Computed values

Q: What does DFT-PBE give for Nb2Os5SnB2 [P4/mbm]?
A: The mass density is 15.27 g/cm3, the energy above the convex hull of competing phases is 111 meV atom⁻¹, the cohesive energy is 7.38 eV atom⁻¹ and the DOS(E<sub>F</sub>) is 0.45 per eV per atom.

Q: What does r2SCAN+rVV10 give for NiSe6Cl2 [P-1]?
A: The formation energy from the elements is -0.27 eV atom⁻¹.

Task: estimate the DFT-r2SCAN result for monoclinic Rb<sub>2</sub>VO<sub>2</sub>(AsO<sub>4</sub>) [P2<sub>1</sub>].
Answer: formation energy from the elements -2.10 eV atom⁻¹

Q: What does r2SCAN+U give for brannerite-type ZnV<sub>2</sub>O<sub>6</sub>?
A: The calculated lowest direct bandgap is 2.67 eV.
In the lab, it shows a smallest direct gap of 2.6 eV (powder, diffuse reflectance).

Task: estimate the r2SCAN+rVV10 result for rhombohedral Nb<sub>2</sub>AlC [R-3m].
Answer: formation energy from the elements -0.49 eV atom⁻¹

Q: What does DFT-r2SCAN give for Eu(N3)F [Cmcm]?
A: The net magnetic moment μ is 1.40 Bohr magnetons per atom.

Q: What does r2SCAN+rVV10 give for tetragonal Cs<sub>2</sub>TcBr<sub>4</sub>Cl [P4/mmm]?
A: The volume per atom is 36.0 A^3/atom.

Task: estimate the DFT-r2SCAN result for hexagonal SrY<sub>2</sub>Zn<sub>2</sub>Bi<sub>4</sub> [P6<sub>3</sub>/mmc].
Answer: volume per atom 30.7 A^3/atom